First-principles data

Q: What does HSE06+D3(BJ) give for C₁₈H₁₀F₃NO₆S₄ (P1̄)?
A: The computed smallest direct gap is 1.794 eV.

In the lab, RuSe2 (Pa-3) shows a volume of 17.42 Å³/atom (diffraction).
Q: What does PBEsol give for ruthenium diselenide (RuSe₂) (P4₂/mnm)?
A: The average volume per atom is 20 Å3/atom.

Experimentally, unstrained FeB (Pnma) has a saturation moment per atom of 0.56 μB (extrapolated to 0 K).
Task: estimate the PBEsol result for iron monoboride (FeB) (Cmcm) (+0.5% uniaxial deformation along [010]).
Answer: net spin moment 0.6 μ_B/atom

Q: What does PET-MAD-S 1.6 (machine-learned potential) give for W2Ru3Ni (Cm) (-1.2% biaxial strain in the (100) plane)?
A: The total energy per atom referenced to zero strain is 4.879 meV atom⁻¹ and the mean biaxial stress (tension positive) is -4.198 GPa.

Q: What does PBEsol give for HgSnAs (C2)?
A: The average volume per atom is 26 Å3/atom.

Task: estimate the vdW-DF-C09 result for CaMgPd₂Si₂ (P3̄m1).
Answer: electronic DOS in a window of about ±0.2 eV centered on the Fermi energy 0.411 states/eV per atom

Q: What does HSE06 give for La₃Ag₂NiGa₂Sn (Ima2) (remark: doubtful: it includes the strain energy of another functional's geometry)?
A: The energy per atom referenced to the Amm2 atomic arrangement is 2.544 meV atom⁻¹.

Q: What does RS-DDH give for Ag2SiSe2S (Cmc21)?
A: The computed bandgap energy is 1.6 eV.

Q: What does GFN1-xTB (tight binding) give for ZrWS₃Se (Pm) (+4.5% uniaxial deformation along [001]) (remark: doubtful: it relaxed to a cell whose proportions differ from the given one's by over 8%)?
A: The electronic DOS in a window of about ±0.2 eV centered on the Fermi energy is 0.854 states/eV per atom, the total energy per atom referenced to zero strain is 8.217 meV atom⁻¹ and the stress along the uniaxial loading direction (positive for tension) is 2.656 GPa.

Q: What does HSE06 give for CsScS₂ (R3̄m)?
A: The lattice parameter a is 3.882 Å, the cell parameter along the c axis is 23.79 Å, the crystallographic density D_x is 3.881 g/cm^3 and the average nearest-neighbor distance is 2.829 Å.

Q: What does r²SCAN give for BaSrCa2S8 (P422)?
A: The ΔH_f is -1.6 eV/atom.

Task: estimate the r²SCAN result for Pb₂AgCuS₂F₂ (P4̄m2).
Answer: lattice parameter a 3.998 Å, cell parameter along the c axis 9.053 Å, crystallographic density D_x 7.895 g/cm^3 and average nearest-neighbor distance 2.542 Å

Task: estimate the HSE06 result for YbPd₂Pt (P4/mmm) (+0.8% isotropic strain within the (001) plane).
Answer: average band velocity magnitude at E_F 2.375 10⁵ m/s, total energy per atom referenced to zero strain 0.828 meV atom⁻¹ and mean biaxial stress (tension positive) 0.976 GPa

Q: What does PET-MAD-S 1.6 (machine-learned potential) give for CaTl₂Bi₂ (Cmcm) (remark: doubtful: it relaxed to a cell whose proportions differ from the given one's by over 8%; without LO-TO splitting)?
A: The top zone-centre optical mode is 145 cm⁻¹.

Q: What does HISS give for Hg2CdTe3 (P-3m1)?
A: The average volume per atom is 28 Å3/atom.

Task: estimate the LDA (VWN) result for ordered ReSnS₃.₅Se₀.₅ (P3m1).
Answer: computed bandgap energy 0.0 eV

Q: What does PBEsol give for ReNi7 (P-6m2)?
A: The reflectivity R(λ = 589 nm) is 69.22 %, the real refractive index (589 nm) is 3.350, the imaginary refractive index (589 nm) is 4.962, the real refractive index (193 nm) is 1.689 and the imaginary refractive index (193 nm) is 1.925.

Task: estimate the rVV10+SOC result for PuOs₂Si₂ (I4/mmm).
Answer: net spin moment 0.9 μ_B/atom

Q: What does CHGNet 0.3.0 (machine-learned potential) give for ordered Sn₀.₅Si₀.₅O₂ (P312) (+1.5% isotropic strain within the (0001) plane)?
A: The average volume per atom is 20 Å3/atom.

Task: estimate the r²SCAN result for AgAu₃Al₄O₈ (Imm2).
Answer: conduction-band effective mass 0.60 m0

Q: What does vdW-DF3-opt2 give for KPb₂F₅ (I4/mmm)?
A: The bulk modulus is 30 GPa.

Q: What does PBEsol give for Nb₃Co₃Pt₂ (Pmm2)?
A: The crystallographic density D_x is 12.21 g/cm^3, the average nearest-neighbor distance is 2.469 Å, the lattice parameter a is 4.847 Å, the unit-cell edge length b is 4.955 Å, the cell parameter along the c axis is 4.789 Å and the Nb-site bond length averaged over the 14 nearest neighbours is 2.835 Å.

Task: estimate the HSE06 result for Ta₂Nb₂CN₃ (Cm) (-3% uniaxial deformation along [100]).
Answer: electronic DOS in a window of about ±0.2 eV centered on the Fermi energy 0.248 states/eV per atom

Task: estimate the PET-OMAD-S+D3(BJ) (machine-learned potential) result for Al8N7As (Fmm2).
Answer: modulus of rigidity (Hill average) 89.76 GPa, VRH Young's modulus 229.8 GPa, VRH Poisson's ratio 0.280, Vickers hardness (empirical model) 13.55 GPa, speed of sound (longitudinal, polycrystalline) 9.117 km/s and transverse wave speed c_T in a polycrystalline solid 5.040 km/s